Simulation summary

compound & space group & system & functional & remark & average volume per atom [Å^3/atom] & experiment \\
\hline
monoclinic Pb5SnS6 & P2/m, no. 10 & pressurized to 1.5 GPa & DFT-r2SCAN & - & 25.7 & - \\
BaRhRuSn2 & P4/nmm & - & DFT-r2SCAN & - & 23.4 & - \\
monoclinic MnCr2Co3 & C2/m, no. 12 & - & r2SCAN+rVV10 & - & 10.3 & - \\
Ti6CoPt & I4/mmm & +2% biaxial strain in the (001) plane & DFT-r2SCAN & - & 15.8 & - \\
trigonal Nb3SnS5Se3 & P3m1, no. 156 & - & r2SCAN+rVV10 & - & 21.5 & - \\
tetragonal LiCuHgSiS4 & I-4, no. 82 & - & DFT-PBEsol & - & 19.4 & - \\
orthorhombic YNiAl2 & Cmcm, no. 63 & - & SevenNet-l3i5 (machine-learned potential) & - & 17.9 & - \\
BaAu2Si & R3m & - & DFT-r2SCAN & - & 25.2 & - \\
wurtzite InSb & - & under uniaxial strain of -1.2% in the [0001] direction & DFT-HSE06 & - & 34.8 & unstrained InSb (F-43m): volume = 33.98 Å³/atom (diffraction) \\
tetragonal FeCuGa2 & P4/mmm, no. 123 & under uniaxial strain of +2.4% in the [001] direction & DFT-r2SCAN & doubtful: it relaxed to a cell whose proportions differ from the given one's by over 8% & 13.2 & - \\
monoclinic SbIn3S6 & P21/m, no. 11 & - & DFT-r2SCAN & - & 24.0 & - \\
rhombohedral KBiTi2O6 & R3, no. 146 & - & MACE-MPA-0 (machine-learned potential) & - & 12.7 & - \\
tetragonal Cr8Sn & I4/mmm, no. 139 & - & DFT-PBEsol & - & 12.3 & - \\
TiSn2S6 & R-3 & - & HSE06+D3(BJ) & - & 20.8 & - \\
hexagonal PtAg4In & P-6m2, no. 187 & - & DFT-PBEsol & - & 17.2 & - \\
orthorhombic SrAu2GeO4 & I222, no. 23 & under uniaxial strain of -1% in the [010] direction & DFT-r2SCAN & - & 16.3 & - \\